{"compound": "Ti4MoC4", "space_group": "I4/m", "method": "HSEsol+SOC", "computed energy band gap [eV]": 0.00}
{"compound": "PtPdTe₂Se₂", "space_group": "Pc", "system": "(010) surface plane, 13.0 Å thick film", "method": "HISS+SOC", "computed energy band gap [eV]": 0.00}
{"compound": "CaAu₃Zn₃", "space_group": "P6₃/m", "system": "(0001) surface plane, 10.5 Å thick film", "method": "HSEsol", "computed energy band gap [eV]": 0.00}
{"compound": "Ti₆Sn₂O", "space_group": "P3̄m1", "system": "(0001) surface plane, 14.2 Å thick film", "method": "HSE06", "computed energy band gap [eV]": 0.00}
{"compound": "Nb7Mo", "space_group": "I4/mmm", "system": "(100) surface, 6.9 Å film", "method": "HSE06", "computed energy band gap [eV]": 0.00}
{"compound": "Rh₃Pt", "space_group": "P6₃/mmc", "system": "(0001) surface plane, 8.8 Å thick film", "method": "HISS", "computed energy band gap [eV]": 0.00}
{"compound": "Cd₄OS₃", "space_group": "Pmn2₁", "method": "HSE06", "computed energy band gap [eV]": 1.79}
{"compound": "Ta₄Nb₂C₅", "space_group": "C2/m", "system": "(110) surface plane, 13.5 Å thick film", "method": "r²SCAN+SOC", "computed energy band gap [eV]": 0.00}
{"compound": "Nb₃Ge₂", "space_group": "P4/mbm", "system": "(100) surface plane, 13.6 Å thick film", "method": "HSE03", "computed energy band gap [eV]": 0.00}
{"compound": "RbCaSb", "space_group": "P4/nmm", "system": "(100) surface, 13.3 Å film", "method": "HSE06", "computed energy band gap [eV]": 1.54}
{"compound": "tetragonal GdNbO₄", "system": "(001) surface plane, 8.3 Å thick film", "measured": "bulk GdNbO4 (monoclinic fergusonite, C2/c): band gap = 4.93 eV (powder, UV-vis diffuse reflectance)", "method": "HSEsol", "computed energy band gap [eV]": 5.21}
{"compound": "Co₃RhAs₄S₄", "space_group": "R3", "method": "DSH", "computed energy band gap [eV]": 1.88}
{"compound": "Fe₃Sn", "system": "(10-10) film, thickness ≈ 9 Å", "method": "PBEsol+DMFT", "computed energy band gap [eV]": 0.00}
{"compound": "Hf₂CoSn", "space_group": "P2₁/m", "system": "(100) surface plane, 5.4 Å thick film", "method": "HSE06", "computed energy band gap [eV]": 0.00}
{"compound": "Sc₃As₂", "space_group": "Pnma", "method": "HSE06", "computed energy band gap [eV]": 0.00}
{"compound": "RbAlS2", "space_group": "Ama2", "method": "r²SCAN+SOC", "computed energy band gap [eV]": 3.76}
{"compound": "Mo3Cr4", "space_group": "I4/mmm", "system": "(110) surface, 8.4 Å film", "method": "HSE06", "computed energy band gap [eV]": 0.00}
{"compound": "NiCu", "space_group": "I4₁/amd", "system": "(001) surface plane, 8.7 Å thick film", "method": "HSE06", "computed energy band gap [eV]": 0.00}
{"compound": "TiIrSi", "space_group": "Pnma", "method": "r²SCAN+D3(BJ)", "computed energy band gap [eV]": 0.00}
{"compound": "ZrS2Br2", "space_group": "C2/m", "system": "sheet, 3 layers", "method": "rVV10", "computed energy band gap [eV]": 1.44}
{"compound": "HfAuIn", "space_group": "Cmcm", "system": "(001) surface plane, 8.4 Å thick film", "method": "HSE06", "computed energy band gap [eV]": 0.00}
{"compound": "V₂IrRh₅", "space_group": "Amm2", "method": "HSE06", "computed energy band gap [eV]": 0.00}
{"compound": "Cd2ZnSe3", "space_group": "P3m1", "system": "(11-20) surface, 10.5 Å film", "measured": "bulk Cd2ZnSe3 (alloy, P63mc): band gap = 1.99 eV (295 K, photoluminescence)", "method": "HSE06", "computed energy band gap [eV]": 2.25}
{"compound": "ordered In₀.₇₅Al₀.₁₂₅Ga₀.₁₂₅Se₀.₇₅S₀.₂₅", "space_group": "P1", "method": "HSE06+D3", "computed energy band gap [eV]": 1.60}
{"compound": "Ba₃Cu₂O₅", "space_group": "Immm", "method": "PBEsol+DMFT", "computed energy band gap [eV]": 0.00}
{"compound": "Pt2Ni", "space_group": "I4/mmm", "system": "(100) surface, 8.1 Å film", "method": "HSE06", "computed energy band gap [eV]": 0.00}
{"compound": "Sr₃Ga₂As₄", "space_group": "C2/c", "method": "r²SCAN0", "computed energy band gap [eV]": 2.18}
{"compound": "CoPt₄Ni₄", "space_group": "I4/mmm", "system": "(100) surface plane, 15.8 Å thick film", "method": "HISS", "computed energy band gap [eV]": 0.00}
{"compound": "CsNaHgTe₂", "space_group": "I4̄m2", "system": "(100) surface plane, 11.9 Å thick film", "method": "r2SCAN", "computed energy band gap [eV]": 0.79}
{"compound": "MnPdGa₂", "space_group": "P4/mmm", "system": "(110) surface plane, 5.9 Å thick film", "method": "LDA", "computed energy band gap [eV]": 0.00}
{"compound": "ordered PtTeSe₁.₅S₂.₅", "space_group": "P1", "method": "HSE06", "computed energy band gap [eV]": 0.64}
{"compound": "Sc₃Ru₂Cu", "space_group": "P4/mmm", "system": "(110) surface plane, 6.8 Å thick film", "method": "HSE06", "computed energy band gap [eV]": 0.00}